Calculated properties

We ran LDA (VWN) on ScGe in Cmcm and found that its DOS near EF (about ±0.2 eV) is 0.528 states/eV per atom and its Fermi-surface average of vF is 4.286 10⁵ m/s.
When LiSrAs in P4/nmm, tetragonal is calculated with DFT-PBEsol, the V/N is 23 A^3/atom. Measurements on LiSrAs (Pnma) find a volume of 23.13 Å³/atom (295 K, diffraction).
When W2TiSi2C5 in R3m, rhombohedral (+3% axial strain along [0001] at fixed cross-section) is calculated with hybrid DFT (HSE06), the calculated band gap is 0.0 eV.
When ZrReS2Te2 in P3m1, trigonal is calculated with r2SCAN+rVV10, the lowest ω_opt(Γ) (< 0 if imaginary) is 22.72 cm^-1.
When Y3CuZn2Al3 in P-62m, hexagonal is calculated with DFT (r2SCAN), the room-temperature resistivity is 65 μΩ·cm.
When V2PdCuS4 in P-3m1, trigonal is calculated with PET-MAD-S 1.6 (machine-learned potential), the compression modulus is 109 GPa.
We ran hybrid DFT (HSE06) on B5P2AsBi2 in C2, monoclinic and found that its calculated band gap is 1.5 eV.
We ran DFT-PBEsol on Ti3Mo2Ge3C8 in P3m1, trigonal and found that its lowest ω_opt(Γ) (< 0 if imaginary) is 32.27 cm^-1.
We ran MACE-MPA-0 (machine-learned potential) on Ge4S2SeTe in Cm, monoclinic (at 0.5 GPa) and found that its lowest ω_opt(Γ) (< 0 if imaginary) is 58.33 cm^-1.
When Al2Ga2N3P in Cm is calculated with DFT (r2SCAN), the formation energy is -0.8 eV/atom.
We ran MS2 on InAl2BN4 in P-42m, tetragonal (+1% (001) biaxial strain) and found that its strain energy per atom is 2.013 meV atom⁻¹ and its mean in-plane stress (negative in compression) is 3.254 GPa.
When RbPtO6I in P312, trigonal is calculated with DFT (LDA), the V/N is 16 A^3/atom.
When GaB2AlN3As in Pm, monoclinic is calculated with DFT-PBEsol, the calculated band gap is 0.0 eV.
We ran optB86b-vdW on HfTiC in Pmn21 and found that its formation energy is -0.7 eV/atom.
When ordered Sn0.125Ge0.125Si0.75 in Cm, monoclinic is calculated with hybrid DFT (HSE06), the mean interatomic distance between tin and its 4 nearest neighbouring atoms is 2.551 Å and the mean interatomic distance between germanium and its 4 nearest neighbouring atoms is 2.444 Å.
When LaCoP in I41md, tetragonal (+1.6% biaxial strain parallel to (001), zero out-of-plane strain) is calculated with PBEsol+DMFT, the maximum dynamically screened moment of a d shell in the paramagnetic state is 0.388 μ_B, the max. d-shell μ_inst is 1.469 μ_B and the mass enhancement m*/m is 1.503.
We ran DFT (r2SCAN) on BaSrOsH6 in F-43m and found that its calculated density is 5.771 g/cc, its mean nearest-neighbour distance is 1.964 Å, its length of lattice vector a is 7.856 Å, its mean interatomic distance between barium and its 12 nearest neighbouring atoms is 2.787 Å and its mean interatomic distance between strontium and its 12 nearest neighbouring atoms is 2.787 Å.
When MoGe in Cmcm is calculated with DFT (r2SCAN), the λe-ph is 0.394 and the electron mean free path at 300 K is 5.347 nm.
When EuPd2Pt2Ag in Imm2, orthorhombic is calculated with DFT-PBEsol, the V/N is 18 A^3/atom.
When ordered Cd0.8Hg0.2S in I-4, tetragonal is calculated with DFT-PBEsol, the effective mass of electrons is 0.08 mₑ.
We ran hybrid DFT (HSE06) on TlGa2AlAs4 in I-42m, tetragonal and found that its lowest ω_opt(Γ) (< 0 if imaginary) is 59.33 cm^-1.
When Ga2Al3P2Sb3 in R3m, rhombohedral is calculated with hybrid DFT (HSE06), the calculated band gap is 1.0 eV.
We ran DFT-PBEsol on Mg2ScAg in F-43m, cubic and found that its compression modulus is 62 GPa.
When MgPtO3 in Cmcm, orthorhombic is calculated with r2SCAN+D3(BJ), the V/N is 10 A^3/atom.